Q: What does HSE06+D3 give for K$_2$Sn$_2$O$_3$ [R-3m, no. 166]?
A: The computed electronic band gap is 1.54 eV.

Q: What does DD-r2SCANH give for K3ErF6 [P21/c] (remark: 4f levels left out)?
A: The computed electronic band gap is 12.66 eV.

Task: estimate the GW (G₀W₀@r2SCAN) result for NaNdO$_2$ [I4$_1$/amd, no. 141] (start: r²SCAN) (remark: 4f levels left out).
Answer: computed electronic band gap 5.61 eV

Task: estimate the an optimally tuned hybrid with spin-orbit coupling result for α-BaCu$_2$Se$_2$.
Answer: computed electronic band gap 2.00 eV
Measurements on it find a band gap of 1.63 eV (diffuse reflectance).

Q: What does an optimally tuned hybrid with spin-orbit coupling give for Zn$_{16}$Si$_8$O$_{31}$S [P1, no. 1]?
A: The computed electronic band gap is 5.09 eV.

Task: estimate the DFT (r2SCAN) result for Rb4RuO4 [C2/m].
Answer: computed electronic band gap 0.73 eV

Q: What does r2SCAN+rVV10 give for Sc$_2$RuCu [P4/mmm, no. 123]?
A: The computed electronic band gap is 0.00 eV.

Q: What does G0W0 with spin-orbit coupling give for Sr$_9$Ca$_{17}$BeO$_{27}$ [R3m, no. 160]?
A: The computed electronic band gap is 6.01 eV.

Task: estimate the DD-RSH-CAM with spin-orbit coupling result for ordered Cd$_{0.125}$Zn$_{0.875}$S [F-43m, no. 216].
Answer: computed electronic band gap 3.75 eV

Task: estimate the r2SCANh result for Cu2CdSnTe2S2 [Fmm2].
Answer: computed electronic band gap 0.60 eV

Q: What does G0W0 with spin-orbit coupling give for LiSrYS3 [Pnma]?
A: The computed electronic band gap is 3.64 eV.

Task: estimate the DFT (r2SCAN) result for La2Ir3Pb5 [Ibam].
Answer: computed electronic band gap 0.00 eV